First-principles data

Compound, Symmetry, Case, Theory, Remark, Result, expt.
ScHf2NbO8, I-4, "neutral Sc-on-Hf antisite (8-fold site), 24-atom cell, from the pure elements", BEEF-vdW, doubtful: it includes the strain energy of another functional's geometry, defect formation energy 2.7 eV, -
tetragonal ScZr4TiSi4, P4/m, "substitutional Ga on the Si site (Ga_Si), on 1 of 16 sublattice sites", PET-OMat-S (machine-learned potential), -, substitution energy 0.8 eV, -
Ca5Ge3O11, P-1, -, HSE, -, lattice constant a 6.992 Å; lattice constant b 6.996 Å; lattice constant c 11.05 Å, "c = 10.998 Å (single crystal, single-crystal X-ray diffraction, on the paper's own axes)"
orthorhombic MgCd2S3, Cmc21, "(100) facet, 12.2-Å-thick slab", HSEsol+SOC, -, computed smallest direct gap 3.106 eV, -
rhombohedral Sr3B2O6, R-3c, "substitutional Si on the B site (Si_B), on 1 of 8 sublattice sites", HSE, -, computed widest gap near the Fermi level 2.887 eV; computed gap between filled and empty levels 2.300 eV; net spin moment of the cell 1 μB; largest spin moment on one atom 0.094 μB, -
trigonal Sc2ZrN3, P-3m1, "(10-10) facet, 11.0-Å-thick slab", PET-OMat-S (machine-learned potential), -, surface energy 2.5 J/m2, -
orthorhombic SrAg2AlSe4, I222, "(001) facet, 11.7-Å-thick slab", GGA-PBEsol, -, work function 5.7 eV, -
CoI3, C2/m, "neutral H interstitial, 32-atom cell", r2SCAN+rVV10, -, largest shift of a host atom 0.459 Å, -
rhombohedral La3ScO6, R3, -, MACE-MPA-0 (machine-learned potential), -, bulk modulus 112 GPa, -
stibnite Sb2S3, Pnma, "substitutional Be on the Sb site (Be_Sb) (5-fold site), on 1 of 16 sublattice sites", r²SCAN, doubtful: it includes the strain energy of another functional's geometry, substitution energy 0.1 eV, -
monoclinic ZnMoO4, -, "substitutional Pd on the Zn site (Pd_Zn), on 1 of 4 sublattice sites", r2SCAN+D3(BJ)-ATM, -, net spin moment of the cell 2 μB; largest spin moment on one atom 1.239 μB, -
tetragonal ZrTiSn, I4/mmm, -, GGA-PBEsol, -, elastic constant C13 86.02 GPa; elastic constant C33 215.8 GPa; elastic constant C44 59.90 GPa; Poisson's ratio (Hill average) 0.321, -